With DFT-HSE06, we obtain for the (10-10) surface of CrGe (space group P6/mmm) (18.6 Å film) a density of states within about 0.2 eV of the Fermi level of 0.382 states/eV per atom.
Calculations on CsH₂I (space group #59) with DFT-HSE06 yield a calculated smallest direct gap of 5.592 eV and a median energy of the optical transitions of 8.801 eV.
Experiment gives Al0.6Ga0.4N (alloy, wurtzite, P63mc) a band gap of 4.72 eV (film, 295 K, optical transmission). Calculations on Ga2Al3N5 (space group I4/mmm) with HSE03 yield a calculated band gap of 3.2 eV.
With DFT-HSE06, we obtain for a neutral F interstitial in MgScAlO4 (space group Imma) (28-atom cell, from the pure elements) (remark: doubtful: it includes the strain energy of another functional's geometry) a formation energy of 1.4 eV.
With DFT-r2SCAN, we obtain for the point defect As(Se) in Cu₂HgSiSe₂Te₂ (space group #5) (1 out of 8) a lattice constant a of 12.76 Å, a lattice constant b of 5.948 Å, a lattice constant c of 5.926 Å, a mean distance from the doped site to its 4 nearest neighbours of 2.398 Å and a change in volume per atom of -0.186 %.
With PET-OMat-S (machine-learned potential), we obtain for the neutral point defect Cuᵢ in PtPdF₅ (space group #15) (28-atom simulation cell, with respect to the elemental phases) a formation energy of -0.1 eV.
Calculations on O substituting for F in PrSF (space group P4/nmm) (25% O) with DFT-HSE06 (remark: doubtful) yield a net spin moment of the cell of 7.519 μB and a largest spin moment on one atom of 1.883 μB.
Calculations on a neutral Ca vacancy (next to 8 Ca and 6 In) in Ca4In3 (space group R-3) (28-atom cell) with HISS yield a density of states within about 0.4 eV of the Fermi level of 0.435 states/eV per atom.
With DFT-HSE06, we obtain for the point defect In(Si) in wurtz-kesterite Ag₂FeSiS₄ (1 out of 4) (remark: doubtful) a calculated widest gap near the Fermi level of 1.519 eV.
With DFT-r2SCAN, we obtain for the neutral point defect Ag(Ga) (5-fold site) in Sr₂AgZn₄Ga₃ (space group #115) (30-atom host supercell) a mean outward shift of the defect site's first shell of neighbours of 0.110 Å and a largest shift of a host atom of 0.186 Å.
With EV93, we obtain for scandium dioxide (ScO₂) (space group #12) a calculated smallest direct gap of 3.800 eV.
With PET-OMat-S (machine-learned potential), we obtain for CoPt₆Ni₅ (space group #65) a shear modulus (Hill average) of 88.07 GPa, a Young's modulus (Hill average) of 231.2 GPa, a Poisson's ratio (Hill average) of 0.313, a longitudinal speed of sound in a polycrystal of 4.523 km/s, a transverse speed of sound in a polycrystal of 2.361 km/s and an elastic Debye temperature of 331.6 K.
Calculations on La₂Ag₂SiSn (space group #156) with HISS yield a density of states within about 0.4 eV of the Fermi level of 0.154 states/eV per atom.
With DFT-HSE06, we obtain for the (110) facet of CdHg₂Te₃ (space group #22) (6.0-Å-thick slab) an electron affinity of 4.1 eV.
With r2SCAN+D3(BJ)-ATM, we obtain for Mg2SSe (space group I-42d) a calculated widest gap near the Fermi level of 3.698 eV and a calculated gap between filled and empty levels of 3.698 eV.
With DFT-HSE06, we obtain for the (100) facet of PdCo₂Ge₂ (space group #127) (6.8-Å-thick slab) a net magnetic moment of 0.6 μB per atom.